Simulation summary

GaBP2 (space group P-6m2) by DFT-LDA => lowest optical phonon at the zone centre (negative if imaginary) -220.3 cm⁻¹
CuCoAl2 (space group P4/mmm) by GGA-PBEsol => formation energy -0.41 eV/atom
Pb2MgFeO4 (space group Pmmm) by MACE-MPA-0 (machine-learned potential) (remark: without LO-TO splitting) => highest zone-center phonon 494 cm-1
α-WO3 (space group P4/nmm), -0.75% biaxial strain parallel to (001) by PET-OMat-S (machine-learned potential) => energy relative to the unstrained cell 2.439 meV/atom, mean in-plane stress, positive in tension -3.515 GPa
ZnAl (space group Fd-3m) by WC => density of states within about 0.2 eV of the Fermi level 0.349 states/eV per atom, mean Fermi velocity 13.40 10⁵ m/s
cubic BaTiO3 (space group Pm-3m) by PET-OMat-S (machine-learned potential) => volume 13.1 Å³/atom [experimental value: volume = 12.89 Å³/atom (diffraction)]
GeSiO4 (space group F-43m), at 1.5 GPa by GGA-PBEsol => density 2.448 g/cm³
CsK3Cl4 (space group Pm-3m) by GGA-PBE (remark: without LO-TO splitting) => highest zone-center phonon 157 cm-1